crystal; space group; case; measured; functional; mean atomic volume [Å3/atom]
BiTiO3; Pnma; -; -; r²SCAN+U+rVV10; 12.4
LaAg5In2; P21/m; -; -; r2SCAN; 21.0
GeNb2O5; Pmmm; -; -; r2SCAN; 12.5
LaPd7Si2; P21/m; nonmagnetic calculation; -; r2SCAN; 16.9
Mn5TeCl9; P21/c; -; -; r²SCAN+rVV10; 22.4
SrCaMnTiO6; Pc; -; -; r2SCAN; 11.1
fluorite-type cobalt(II) fluoride; -; -; CoF2 (P42/mnm): volume 11.68 Å³/atom (diffraction); r²SCAN+U; 10.3
CuCo2Se3; Cmcm; -; -; r²SCAN+rVV10; 18.1
MgTa2N4; Cc; -; -; r2SCAN; 12.2
NbFe2Rh3; P-3m1; -; -; r2SCAN; 13.9
Ga2SiO3; P21; -; -; r2SCAN; 14.4
cubic silver phosphate; -; -; volume 13.68 Å³/atom (diffraction); r²SCAN+rVV10; 13.4
MgInN; R-3m; -; -; r2SCAN; 16.8
LaBiSnS5; Pmc21; -; -; r²SCAN+rVV10; 22.5
CuFeHf2O6; P21/c; -; -; r²SCAN+U; 12.2
Li2ZnGe; I4/mmm; nonmagnetic calculation; Li2ZnGe (F-43m): volume 14.28 Å³/atom (diffraction); r2SCAN; 14.7